Compound  Space group  Case  Theory  Remark  Workfunction [eV]  experiment
cubic dititanium carbide(001) surface  -  t_film = 6.5 Å  r²SCAN  -  3.8  -
fcc Fe  Fm-3m  (001) surface, 3.5 Å film  PW91  not the ground state  4.7  Fe (γ, Fm-3m): work function = 4.68 eV (flagged relatively uncertain, photoemission)
NaAuPb  Fmmm  (110) surface, 7.3 Å film  GGA-PBEsol  -  3.4  -
iron cobalt boride FeCoB2  P21/m  (010) surface, t_film = 9.0 Å  GGA-PBE  -  5.1  -
copper(311) surface  -  t_film = 4.3 Å  GGA-PBE  -  4.0  work function = 4.42 eV ((311) face)
Nb-Rh-Ga compound Nb2RhGa  Pmmm  (110) surface, t_film = 11.6 Å  PW91  -  4.7  -
pyrite-type silicon diphosphide(001) surface  -  t_film = 11.4 Å  GGA-PBE  -  5.0  -
K4ZnCSe(11-20) surface  R3m  t_film = 13.8 Å  r2SCAN+SOC  doubtful  2.4  -
hafnium vanadium nitride HfVN2  P-6m2  (11-20) surface, t_film = 5.9 Å  GGA-PBEsol  -  3.8  -
elemental gallium(010) surface  Cmce  t_film = 19.1 Å  GGA-PBEsol  -  4.7  Ga (Cmce): work function = 4.32 eV (polycrystal, photoelectric effect)
PbSi2Ge3  I-4m2  (100) surface, 4.1 Å film  LDA  -  4.4  -
strontium boride(110) surface  Pm-3m  t_film = 5.9 Å  SCAN  -  4.9  SrB6 (Pm-3m): work function = 2.67 eV (Richardson constant 0.14 A/cm2K2)
NiCu3  C2/m  (010) surface, 6.3 Å film  LDA  -  4.8  -
tetrataenite (FeNi)  -  (110) surface, t_film = 7.0 Å  r²SCAN  -  4.6  -
LiPd  P-6m2  (11-20) surface, 9.6 Å film  GGA-PBEsol  -  3.5  -
TiNbO4  I-4m2  (100) surface, 3.9 Å film  BLYP  -  3.6  -
lead tin oxide PbSnO2  P4mm  nanosheet, 5-layer stack  LDA  doubtful  5.4  -
Ag-Pd-Sn compound Ag2PdSn  Pmmn  (100) surface, t_film = 4.7 Å  LDA  -  4.5  -
titanium tin selenide TiSnSe4  P2/m  nanosheet, layer number N = 1  LDA  -  5.8  -
indium(II) selenide(010) surface  Pnnm  t_film = 5.5 Å  r²SCAN  -  4.6  InSe (R3m): work function = 4.5 eV ((001) face, XPS secondary-electron cutoff)
TaNb2N3  -  (10-10) film, about 7 Å thick ({11-20} on the underlying hexagonal axes), with As for the outermost N  r²SCAN  -  4.3  -
cubic palladium diselenide(111) surface  -  t_film = 10.9 Å  GGA-PBEsol  -  5.5  PdSe2 (puckered pentagonal layered, Pbca): work function = 4.88 eV (film, 20 layers, Kelvin probe force microscopy)
marcasite iron ditelluride(010) surface  Pnnm  t_film = 12.2 Å  LDA  doubtful  5.0  -
B1 titanium(IV) carbide(001) surface  -  t_film = 17.2 Å  r²SCAN  -  4.5  work function = 3.8 eV ((001) face, experiment quoted from Oshima et al.)